tristrontium aluminate (Sr3Al2O6) [C2/c]; DFT (r2SCAN); B0 59 GPa
RbSn3Zn [Cmcm]; DFT (r2SCAN); B0 38 GPa
AsCaP2 [P-1]; DFT (r2SCAN); B0 51 GPa
MgMn2O6Sn [R3]; r2SCAN+U; B0 170 GPa
AgAlSeTe [Cc]; DFT (r2SCAN); B0 52 GPa
ordered Cd0.5Zn0.5Te0.75Se0.25 [C2]; r2SCAN+rVV10; B0 50 GPa
B2 TiCo [Pm-3m]; DFT (r2SCAN); B0 160 GPa; vs lab value: bulk modulus 154 GPa
Ag3SbTe3 [Pnma]; r2SCAN+rVV10; B0 24 GPa
BKLi2O3 [Pnma]; DFT (r2SCAN); B0 52 GPa
Ti2ZnGa3 [Cmmm]; DFT (r2SCAN); B0 120 GPa
I6Na2RbY [R3]; r2SCAN+rVV10; B0 15 GPa
Ag2MgSnS4 [P-42m]; DFT (r2SCAN); B0 57 GPa